Computed values

DFT (PBEsol) predicts that NaYW₂O₈ in No. 82 (same cell size and shape as NaBiW₂O₈) has a theoretical band gap of 3.80 eV.

mBEEF gives ScZrSnN in No. 186 (same cell size and shape as ScTiSnN) a theoretical band gap of 0.00 eV.

PBEsol+U gives ordered Cd₀.₅Zn₀.₅S in No. 160 (uniaxial strain ∥ [0001]: -2.4%) a theoretical band gap of 1.40 eV.

hybrid DFT (HSE06) predicts that MoAs₂ in No. 12 (external pressure of 10 GPa) has a theoretical band gap of 0.00 eV. Experiment gives MoAs2 (C2/m) at ambient pressure a band gap of 0 eV (a metal, no gap).

PBEsol+D3 predicts that ordered Mg₀.₂₅Hg₀.₂₅Zn₀.₂₅Cd₀.₂₅Te in No. 8 (under biaxial strain of -3% in the (010) plane) has a theoretical band gap of 0.88 eV.

HLE17 gives MgCN₂ in No. 194 a theoretical band gap of 4.25 eV.

DD-r²SCANH gives orthorhombic ZnCu₂SiS₄ a theoretical band gap of 2.77 eV. In the lab, ZnCu2SiS4 (Pmn21) shows a band gap of 3.04 eV (orthorhombic, wurtzite-derived).

DFT (r2SCAN) predicts that delafossite AgInO2 in R-3m (+2.4% uniaxial strain along [1-100]) has a theoretical band gap of 0.70 eV. When unstrained AgInO2 (α, delafossite, R-3m) is measured, the band gap is 1.9 eV.

DD-RSH-CAM gives Na2CsNbO4 in I-42m a theoretical band gap of 7.59 eV.

DFT (PBEsol) gives LaHTe₂ in No. 11 a theoretical band gap of 1.05 eV.

hybrid DFT (HSE06) predicts that BiSF in P63mc has a theoretical band gap of 2.37 eV.

GW (G₀W₀@HSE06) gives BN in No. 42 (external pressure of 2 GPa) a theoretical band gap of 5.12 eV. When BN (h-BN, P63/mmc) at ambient pressure is measured, the band gap is 6.1 eV.

hybrid DFT (HSE06) gives Cu2GeTe3 in Imm2 (-2% biaxial strain in the (010) plane) a theoretical band gap of 0.00 eV.

DFT (r2SCAN) predicts that Ta2Ni4Al3Ga3 in I4/mmm (on the lattice of V2Ni4Al3Ga3) has a theoretical band gap of 0.00 eV.

DFT (r2SCAN) predicts that ordered Ba₀.₅Ca₀.₅CuGa in No. 164 has a theoretical band gap of 0.00 eV.

HSEsol gives V2CuS4 in Imm2 a theoretical band gap of 0.00 eV. Experiment gives V2CuS4 (spinel, Fd-3m) a band gap of 0 eV (a metal, no gap).

hybrid DFT (HSE06) predicts that Hf2WRu in P4/mmm has a theoretical band gap of 0.00 eV.

DFT (PBEsol) predicts that GaBAsSb in No. 25 (external pressure of 1.5 GPa) has a theoretical band gap of 0.00 eV.

sX-LDA gives CsKPdC₂ in No. 156 a theoretical band gap of 2.64 eV.

r²SCAN+rVV10 gives CoCu₅ in No. 12 a theoretical band gap of 0.00 eV.

HISS predicts that Cd₂Zn₅O₇ in No. 160 has a theoretical band gap of 2.06 eV.

hybrid DFT (HSE06) predicts that Cd2SeTe in P-4m2 has a theoretical band gap of 1.32 eV.

HSE12s gives PtCd3 in P4/mmm (on the lattice of PtAu3) a theoretical band gap of 0.00 eV.

GW (G₀W₀@HSE06) gives Pb5S2Se3 in I4/mmm (+3% biaxial strain in the (001) plane, other dimensions held) a theoretical band gap of 0.94 eV.

hybrid DFT (HSE06) gives ScNaTe2 in R3m a theoretical band gap of 1.61 eV. Experimentally, ScNaTe2 (R-3m) has a band gap of 1.2 eV (powder, optical absorption).

DFT (r2SCAN) predicts that Ti₃MoGe₂ in No. 123 has a theoretical band gap of 0.00 eV.

HSE12s predicts that W₂Al in No. 140 has a theoretical band gap of 0.00 eV.

hybrid DFT (HSE06) predicts that In₅AlP₆ in No. 146 has a theoretical band gap of 1.82 eV.

PBEsol+D3 gives KNa₂Au₃As₂ in No. 166 a theoretical band gap of 0.00 eV.

DFT (PBEsol) predicts that ordered KNaSe₀.₅Te₀.₅ in No. 99 has a theoretical band gap of 1.87 eV.

HSE06+D3 predicts that Hf2ZrS3Se3 in P3m1 (at 2 GPa) has a theoretical band gap of 0.83 eV.

TASK gives SrSnS₂ in No. 8 a theoretical band gap of 1.26 eV.